formula & space group & case & method & remark & result & experiment \\
\hline
tetragonal C2CrMoVW & P4mm & cell parameters taken from NbMoVCrC2 & r²SCAN & - & electronic density of states near the Fermi level (within about 0.2 eV) 0.510 states/eV per atom & - \\
Zr$_2$MgAl intermetallic & No. 65 & - & GGA-PBEsol & without LO-TO splitting & top zone-centre optical mode 304 cm^-1 & - \\
B$_2$PAs & No. 122 & - & PBEsol+D3 & - & computed energy gap 1.1 eV & - \\
Co$_2$Fe$_3$ intermetallic & No. 12 & (001)-plane biaxial strain: +2.4% & N12 & - & electronic density of states near the Fermi level (within about 0.2 eV) 0.891 states/eV per atom; spin polarization ratio near the Fermi energy -64.88 %; highest spin moment of any atom 2.522 Bohr magnetons; strain energy per atom 13.12 meV atom⁻¹; avg. in-plane stress (+ = tension) 8.415 GPa & - \\
VMoN (vanadium molybdenum nitride) & No. 129 & - & optB88-vdW & - & electronic density of states near the Fermi level (within about 0.2 eV) 0.616 states/eV per atom & - \\
cuprite Cu$_2$O & - & (111)-plane biaxial strain: +1.5% & PET-MAD-S 1.6 (machine-learned potential) & - & average volume per atom 13 Å³ per atom & unstrained Cu2O (Pn-3m): volume = 12.96 Å³/atom (diffraction) \\
La$_2$GaSbTe$_6$ & No. 8 & - & r2SCAN+D3(BJ) & - & calculated density 5.577 g/cm^3; average distance from each atom to its closest neighbor 2.893 Å; cell parameter a 21.79 Å; b-axis lattice constant 4.395 Å; c-axis lattice parameter 7.728 Å; lattice angle β of the conventional cell 96.62 ° & - \\
SrTiSi$_2$O$_7$ & No. 63 & - & vdW-DF-cx & - & computed smallest valence-to-conduction band gap at the same k-point 3.864 eV & - \\
ScCu$_5$ intermetallic & No. 216 & - & r2SCAN-L & - & electronic density of states near the Fermi level (within about 0.2 eV) 0.609 states/eV per atom & - \\
GaAl$_4$P$_2$As$_3$ & No. 119 & - & GGA-PBEsol & - & elastic tensor component C$_{13}$ 57.67 GPa; elastic tensor component C$_{33}$ 116.9 GPa; elastic tensor component C$_{44}$ 54.88 GPa; ν$_H$ 0.266; Vickers hardness (empirical model) 6.472 GPa; longitudinal sound speed in the polycrystalline material 6.165 km s⁻¹ & - \\
B20 PtAl & - & shear strain of +2.25% between the [110] and [001] directions & LDA & - & electronic density of states near the Fermi level (within about 0.2 eV) 0.199 states/eV per atom; strain energy per atom 1.828 meV atom⁻¹; shearing stress (τ) 1.819 GPa & - \\
Ag$_2$Zn$_3$Al$_3$ intermetallic & No. 155 & - & HSE & - & computed energy gap 0.0 eV & - \\